Simulation summary

1. CaBaZr2O6 in P4/mmm: PBE0@PBE calculated smallest direct gap 6.156 eV
2. Sn3Si2GeS12 in P1: HSE06@PBE calculated smallest direct gap 2.576 eV
3. CrSi2 (chromium disilicide) in P6422: HSE06 calculated smallest direct gap 1.631 eV [lab value: smallest direct gap 0.67 eV (optical absorption)]
4. Rb2GeS3 in C2/m, +4.5% biaxial strain in the (001) plane, other dimensions held: HSE06@PBE calculated smallest direct gap 3.442 eV
5. YPbAsI2 in P-6m2: r²SCAN+rVV10 calculated smallest direct gap 1.115 eV
6. rhombohedral Ba2BiTaO6, under biaxial strain of +0.8% in the (10-10) plane: PBEsol (remark: doubtful: the cells may differ in a second way, such as a distortion that only some of them made, so their differences needn't come from the stated change) calculated smallest direct gap 2.406 eV [lab value: Ba2BiTaO6 (R-3): band gap 3.2 eV (film, 40 nm, optical absorption)]
7. Hf2ZrTiS8 in P2/m, +1.5% [010] uniaxial strain: GW (G₀W₀@PBE) calculated smallest direct gap 1.431 eV
8. In2AlP2As in Imm2, -2% [010] uniaxial strain: GLLB-SC calculated smallest direct gap 2.034 eV
9. GaAl3As4 in Pmm2: HSE06 calculated smallest direct gap 2.118 eV [lab value: Ga0.25Al0.75As (alloy, F-43m): smallest direct gap 2.42 eV (300 K, Schottky barrier photoresponse)]
10. TiSi7C8 in P3m1: B3LYP calculated smallest direct gap 2.929 eV
11. CeO2 in P42/mnm: PBE calculated smallest direct gap 2.371 eV [lab value: CeO2 (cubic fluorite, Fm-3m): smallest direct gap 3.27 eV (powder, UV-vis absorption)]
12. In3GaSe2S2 in P3m1, at 6 GPa: GW (G₀W₀@PBE) calculated smallest direct gap 1.575 eV
13. BaCaTi2O6 in P4mm, +3% biaxial strain in the (001) plane, other dimensions held: MS2 calculated smallest direct gap 2.638 eV
14. Na2SO in P31m: HSE06@PBE calculated smallest direct gap 2.863 eV
15. rutile nickel fluoride: PBEsol calculated smallest direct gap 1.147 eV [lab value: band gap 9.0 eV]
16. orthorhombic ZnSiN2 in Pna21: PBE+D3(BJ)+U calculated smallest direct gap 4.328 eV
17. CdZnSSe in Pmm2, +0.8% biaxial strain in the (001) plane: HSE06@PBE calculated smallest direct gap 1.766 eV [lab value: Cd0.5Zn0.5S0.5Se0.5 (wurtzite, P63mc): band gap 2.45 eV (film, 300 K, optical transmission)]
18. wurtzite ZnS in P63mc: GW (G₀W₀@PBE) calculated smallest direct gap 3.446 eV [lab value: band gap 3.91 eV (2H, 2 K, gap at Gamma)]
19. chalcopyrite magnesium silicon arsenide in I-42d: MS2 calculated smallest direct gap 1.553 eV [lab value: band gap 1.83 eV]
20. Pb2ZrTiO6 (PZT 50/50) in Pmm2, under biaxial strain of +0.5% in the (100) plane: PBE calculated smallest direct gap 2.345 eV
21. Sr2PbSnO6 in Fm-3m: HSE06 calculated smallest direct gap 1.062 eV
22. TaNO in C2/m: HSE06@PBE calculated smallest direct gap 3.749 eV [lab value: smallest direct gap 2.59 eV (powder, optical)]
23. ZrSn3O8 in Fmm2, under 3 GPa: HSE06@PBE calculated smallest direct gap 4.689 eV
24. ordered W0.5Mo0.5S2 in P-6m2, -1% [11-20] uniaxial strain: PBE0 calculated smallest direct gap 2.929 eV [lab value: unstrained W0.5Mo0.5S2 (alloy, 2H, P63/mmc): smallest direct gap 1.94 eV (80 K, reflectance spectroscopy)]
25. ordered Ge0.5Si0.5O2 in P-3m1: HSE06 calculated smallest direct gap 5.635 eV
26. YTaO4 (yttrium tantalate) in P21, +3.38% [001]/[010] shear strain: PBE0@PBE calculated smallest direct gap 5.945 eV [lab value: unstrained YTaO4 (C2/c): optical gap 5.0 eV (single crystal, absorption edge from Tauc plots of polarized transmittance)]
27. GeHf3O8 in C2: PBEsol calculated smallest direct gap 4.511 eV
28. wurtzite BeO in P63mc: revPBE+D3(BJ) calculated smallest direct gap 7.401 eV [lab value: band gap 10.6 eV]
29. Nb2WRuO8 in Cmm2: PBE calculated smallest direct gap 0.235 eV
30. HfSnS3Se in P3m1, +2.4% [1-100] uniaxial strain: optB88-vdW calculated smallest direct gap 1.269 eV
31. W3MoS4Se4 in Pmm2: HSE06@PBE calculated smallest direct gap 1.504 eV
32. MgZn3Se2Te2 in Pm: PBEsol calculated smallest direct gap 1.004 eV